First-principles data

- elpasolite Cs2KScCl6: HSE06 hybrid DFT computed band gap 5.68 eV
- SrSnS3 in Pnma: HSE06+D3 computed band gap 1.63 eV
- Ba3FeO5 in Pnma: HSE06 hybrid DFT formation energy -2.31 eV/atom
- Th6Mn23 in Fm-3m: r2SCAN meta-GGA formation energy -0.04 eV/atom
- Ba3Ti3O6(BO3)2 in P-62m: HSE06 hybrid DFT computed band gap 3.73 eV
- VMoO5 in P4/n: r2SCAN+U+rVV10 largest atomic moment 0.67 μB, magnetisation 0.00 T, lead of parallel spins over the best other order -8 meV per magnetic atom; vs measured: ordered moment 0.41 μB (for V, 2 K, neutron powder diffraction)
- GdCoAl4 in Pmma: r2SCAN meta-GGA shear modulus 77 GPa, Young's modulus 185 GPa
- Na3LiS4 in P-6m2: r2SCAN+rVV10 density 2.07 g/cm³, energy above competing phases 35 meV/atom, cohesive energy 3.18 eV/atom
- rutile SnO2 in P4_2/mnm: r2SCAN meta-GGA volume 12.1 Å³/atom; vs measured: volume 11.92 Å³/atom (diffraction)
- NH4HCO2 in Pc, (110)-oriented surface: r2SCAN+rVV10 surface energy 0.27 J/m2
- ZrSn4Se6 in C2/m, spin polarisation off: r2SCAN+rVV10 formation energy -0.71 eV/atom
- MgCu2-type SrAl2 in Fd-3m, (211)-oriented surface: r2SCAN meta-GGA surface energy 0.84 J/m2
- rocksalt MgSe in Fm-3m: r2SCAN+rVV10 bulk modulus 68 GPa; vs measured: bulk modulus 62.8 GPa (powder, energy-dispersive X-ray diffraction under pressure)
- Gd4SnSe3 in I4/mmm: HSE06 hybrid DFT (remark: the magnetic order is undecided) net magnetic moment 0.00 μB/atom
- ZnGaAlS4 in I-4, (101)-oriented surface: r2SCAN meta-GGA (remark: may be polar) surface energy 0.66 J/m2
- Hf2Ge in I4/mcm: r2SCAN meta-GGA net magnetic moment 0.00 μB/atom
- K2NaAlO3 in Cmme, (201)-oriented surface: r2SCAN meta-GGA surface energy 0.79 J/m2
- Heusler Cu2TiIn in Fm-3m: r2SCAN meta-GGA volume 14.9 Å³/atom; vs measured: volume 15.05 Å³/atom (diffraction)
- GeSi3 in P-4m2: r2SCAN meta-GGA shear modulus 66 GPa, Young's modulus 160 GPa
- Li2MgH4 in Cmmm: r2SCAN meta-GGA (remark: the crystal is unstable) energy to give off H2 0.53 eV per molecule
- Mn2Sn3O8 in C2/m: r2SCAN meta-GGA volume 12.9 Å³/atom
- RaLa2Sc2O7 in P4_2/mnm: HSE06 hybrid DFT computed band gap 5.21 eV
- TiTa2B2 in P4/mbm: r2SCAN, at 300 K with vibrations volume at 300 K with vibrations by r2SCAN 12.25 Å³ per atom
- BeIn2S4 in I-42m: HSE06 hybrid DFT computed band gap 2.75 eV